First-principles data

When a (110)-oriented surface of InCuPdHf (F-43m) is calculated with r2SCAN, the work function φ is 4.3 eV.
We ran r²SCAN+rVV10 on Zn2CuSr2 (C2/m) and found that its B0 is 35 GPa.
We ran HSE06 on ZnAg3F6 (P21/c) and found that its calculated smallest direct band-gap energy Eg,dir is 1.65 eV.
When SnIn5Sb3Te (C2221) is calculated with r²SCAN+rVV10, the calculated density is 5.59 g/cc, the energy relative to competing phases is 11 meV atom⁻¹ and the cohesive energy is 2.94 eV per atom.
When a Ru-on-Bi substitution (Ru_Bi) in InBiS3 (P21/m) is calculated with the study of a defect in HSE06 (with r²SCAN+rVV10's lattice and size correction), the donor level below the CBM (HSE06) is 1.49 eV, the acceptor transition level of the defect above the valence band maximum (HSE06) is 1.15 eV and the deepest defect level from the nearest band edge (HSE06) is 0.85 eV.
We ran r2SCAN on F at an interstitial site (F_i) in Zr4Sr4O11 (Pm) (remark: may include the filling of a band, for that concentration alone, with the framework broken) and found that its binding energy Eb of one inserted F atom is 6.01 eV.
We ran r2SCAN on a (111)-oriented surface of SnGe2Si (I-42d) (remark: may be polar) and found that its γ_surf is 1.1 J m⁻².
We ran r2SCAN on AlZn2O2N (Cc) and found that its calculated smallest direct band-gap energy Eg,dir is 2.23 eV.
When Ba2PtSb2 (C2/m) is calculated with PBEsol, the G is 22 GPa and the Young modulus is 56 GPa.
When O at an interstitial site (O_i) in HfY2N3 (Immm) is calculated with r2SCAN, the binding energy Eb of one inserted O atom is 2.01 eV, the relaxation volume of one O interstitial is 14.5 Å³ and the change in total magnetic moment of the cell on adding one O atom is 0.00 μ_B.
When ScCuAl (Amm2) is calculated with r2SCAN, the calculated density is 4.63 g/cc, the energy relative to competing phases is 47 meV atom⁻¹, the cohesive energy is 4.28 eV per atom and the D(EF) is 0.70 per eV per atom.
When the (101) surface of FeIn3 (P42/mnm) (no spin) is calculated with LDA, the γ_surf is 1.3 J m⁻².
When a dilute S solute in ScHf3N4 (Pm-3m) is calculated with r2SCAN, the enthalpy of solution of S substituting for N is -0.65 eV, the heat of solution of sulfur on the nitrogen sublattice at the solubility limit is 2.46 eV and the misfit volume of substitutional sulfur on the nitrogen sublattice is 10.8 Å³.
When AlFe2B2 MAB phase is calculated with r2SCAN, the E_form of the lowest-energy stoichiometric antisite pair is 1.98 eV.
When rock-salt CaSe (Fm-3m) is calculated with r2SCAN, the average volume per atom is 26 Å^3/atom.
We ran r2SCAN on L12 Pt3Hf (Pm-3m) and found that its G is 119 GPa and its Young modulus is 309 GPa.
When Al2CaO4 (P21/m) is calculated with an estimate of Ce³⁺'s light (PBEsol ΔSCF and a learned potential's force constants), the estimated ΔE_Stokes(Ce³⁺) is 0.16 eV and the estimated FWHM of each of the two Ce³⁺ emission bands at 300 K is 176 meV.
We ran r2SCAN on Al3Fe2Si (Fd-3m) and found that its G is 94 GPa and its Young modulus is 229 GPa.
We ran r2SCAN on TiCrLiO4 (P4322) and found that its B0 is 138 GPa.
When a (010)-oriented surface of TaSb3O8 (Pc) is calculated with r2SCAN, the γ_surf is 0.8 J m⁻².
We ran HSE06 on CuNdS2 (P21/c) and found that its formation energy from the elements is -1.6 eV per atom.
We ran HSE06+D3 on Y12In11AlS36 (Pm) and found that its formation energy from the elements is -1.5 eV per atom.
When MgCuSn (F-43m) is calculated with RPBE (remark: −1.20 eV on another face), the Ead of S using RPBE is -1.83 eV.
When MgLaNaTeO6 (P21/m) is calculated with r2SCAN, the net magnetization is 0.0 μ_B/atom.